Simulation summary

Compound & Symmetry & Case & Functional & Remark & Result & measured \\
\hline
C$_4$H$_8$N$_{10}$O$_8$ & P$\bar{1}$, #2 & (010) biaxial strain, ε = -0.8% & r²SCAN+rVV10 & - & cell volume per atom 9 Å3/atom & unstrained C4H8N10O8 (P-1): volume 9.79 Å³/atom (296 K, diffraction) \\
ScAu6Zn & Cm & - & DFT (PBEsol) & - & average DOS within approximately ±0.4 eV of the Fermi level 0.485 states/eV per atom; configurational energy (P4/mmm ordering taken as zero) 0.873 meV per atom & - \\
H7 N3 O2 Sn2 & P$\bar{1}$, #2 & - & DFT (LDA) & - & CBM effective mass 1.10 m₀ & - \\
Ni1 Y1 Zn4 & F$\bar{4}$3m, #216 & - & MACE-MPA-0 (machine-learned potential) & - & cell volume per atom 16 Å3/atom & - \\
Pb8 S5 Se3 & Cm, #8 & Cm-type order, 50% pairs of dissimilar atoms & DFT (PBEsol) & - & formation energy from the elements -0.5 eV atom⁻¹ & - \\
C8H12Cl4N4O2V2 & P-1 & at 1 GPa & optB88-vdW+U & - & magnetic moment 0.1 μB/atom & - \\
Ti4AlC2O & P-6m2 & - & MACE-MPA-0 (machine-learned potential) & - & softest optical mode frequency at q = 0 (negative if unstable) 77.06 cm^-1 & - \\
InF$_3$ (indium(III) fluoride) & Pm$\bar{3}$m, #221 & at the lattice parameters of ScF$_3$ & DFT (PBEsol) & - & static relative permittivity 9 & - \\
C$_4$H$_{12}$Br$_4$FeAs & F$\bar{4}$3m, #216 & - & evGW0@r²SCAN & - & calculated band-gap energy 5.9 eV & - \\
Co1 Gd1 Ge3 & I4mm, #107 & - & DFT (PBEsol) & - & formation energy from the elements -0.6 eV atom⁻¹ & - \\
Hf3SnSe7Te & P3m1 & - & r²SCAN+rVV10 & - & formation energy from the elements -1.2 eV atom⁻¹ & - \\
Al2 B3 N7 Sc2 & Imm2, #44 & at the lattice parameters of Ga$_2$Al$_2$B$_3$N$_7$ & hybrid DFT (HSE06) & - & calculated minimum direct band gap 2.490 eV & - \\
Pt1 Rh4 Ti5 & P4/mmm, #123 & - & DFT (PBEsol) & - & average DOS within approximately ±0.2 eV of the Fermi level 1.150 states/eV per atom; Voigt–Reuss–Hill shear modulus 54.13 GPa; VRH-averaged elastic modulus E 149.4 GPa; elastic constant C$_{11}$ 282.7 GPa; elastic constant C$_{12}$ 141.8 GPa; elastic constant C$_{13}$ 188.6 GPa & - \\
Al2 In1 S8 Sr2 V1 & P$\bar{4}$2m, #111 & - & DFT (r2SCAN) & - & Voigt–Reuss–Hill shear modulus 19.51 GPa; VRH-averaged elastic modulus E 49.82 GPa; elastic constant C$_{11}$ 59.66 GPa; elastic constant C$_{12}$ 20.35 GPa; elastic constant C$_{13}$ 18.39 GPa; elastic constant C$_{33}$ 112.2 GPa & - \\
Ag2HgSnSe3Te & Cm & - & N12 & - & Voigt–Reuss–Hill shear modulus 14.10 GPa; VRH-averaged elastic modulus E 38.20 GPa; Poisson's ratio (Voigt–Reuss–Hill average) 0.355; isotropic aggregate V$_P$ 3.134 km s⁻¹; transverse elastic wave velocity in the polycrystal 1.486 km s⁻¹; elastic Debye temperature θ$_D$ 161.6 K & - \\
Al2 Cu1 In1 O4 & P$\bar{6}$m2, #187 & - & PET-MAD-S 1.6 (machine-learned potential) & without LO-TO splitting & highest Γ-point phonon frequency 774 cm^-1 & - \\
C$_6$H$_{12}$N$_2$O$_8$ & P$\bar{1}$, #2 & at 6 GPa & r²SCAN+D3(BJ) & - & cell volume per atom 7 Å3/atom & C6H12N2O8 (P-1) at ambient pressure: volume 8.99 Å³/atom (120 K, diffraction) \\
B19 MoRh & - & uniaxial strain ∥ [100]: -1.2% & PET-MAD-S 1.6 (machine-learned potential) & - & cell volume per atom 14 Å3/atom & - \\
Ca2Co2N3 & C2/m & at 15 GPa & DFT (PBEsol) & - & maximum first-shell Co–neighbour separation r$_{max}$ 1.926 Å; ΔV/V -9.121 % & - \\
Hf3 S8 V1 & R$\bar{3}$m, #166 & - & rev-vdW-DF2+SOC & doubtful & average DOS within approximately ±0.4 eV of the Fermi level 0.333 states/eV per atom; highest spin moment of any atom 1.012 Bohr magnetons & - \\
C$_{10}$H$_{12}$P$_2$O$_4$ & P$\bar{1}$, #2 & - & rVV10 & - & calculated minimum direct band gap 3.514 eV & - \\
BaSb2O6 & C2/c & - & r²SCAN0 & - & calculated band-gap energy 5.2 eV & - \\
Co2 Fe5 Ni1 & P4$_2$/mmc, #131 & - & SevenNet-0 (machine-learned potential) & - & highest Γ-point phonon frequency of the simulation cell 260.9 cm^-1; configurational energy (I4/mmm ordering taken as zero) 3.673 meV per atom & - \\
Ge1 La1 Ru1 & P4/nmm, #129 & - & PET-MAD-S 1.6 (machine-learned potential) & - & formation energy from the elements -0.7 eV atom⁻¹ & - \\